* cubic KNbF3 in Pm-3m, #221: DFT (r2SCAN) volume 16.6 Å³/atom
* tetragonal NaAlTe2 in I4/mcm, #140: DFT (r2SCAN) volume 29.4 Å³/atom
* orthorhombic NiIrGe in Pnma, #62, treated as non-magnetic: DFT (r2SCAN) volume 12.9 Å³/atom
* Y3UOs4 in Im-3m: DFT-PBE volume 19.7 Å³/atom
* monoclinic Li6MoAs3 in C2/m, #12: DFT (r2SCAN) volume 16.9 Å³/atom
* cubic CsRb3F3 in Pm-3m, #221: DFT (r2SCAN) volume 29.1 Å³/atom
* cubic Li2IrIn in F-43m, #216: DFT (r2SCAN) volume 15.3 Å³/atom [experiment: Li2IrIn (Fm-3m): volume = 17.01 Å³/atom (diffraction)]
* cubic NaCu3HfSe4 in P-43m, #215: hybrid DFT (HSE06) volume 24.2 Å³/atom
* orthorhombic Rb2KFeF5 in Ima2, #46: r2SCAN+U volume 18.1 Å³/atom
* Tl2CdPdCl6 in I4/mmm: DFT (r2SCAN) volume 27.2 Å³/atom
* tetragonal TlAlF4 in I4/mcm, #140: DFT (r2SCAN) volume 13.8 Å³/atom [experiment: volume = 14.11 Å³/atom (diffraction)]
* orthorhombic CaTi2O4 in Cmcm, #63: r2SCAN+U+rVV10 volume 11.0 Å³/atom [experiment: volume = 10.87 Å³/atom (diffraction)]
* monoclinic OH2BrCl3 in Cm, #8: vdW-DF2 volume 22.5 Å³/atom
* triclinic KCrBr3 in P-1, #2: r2SCAN+rVV10 volume 29.0 Å³/atom
* triclinic Li3H(NH2)2 in P1, #1: DFT (r2SCAN) volume 8.7 Å³/atom
* rhombohedral Na3CuC4 in R32, #155: DFT (r2SCAN) volume 17.2 Å³/atom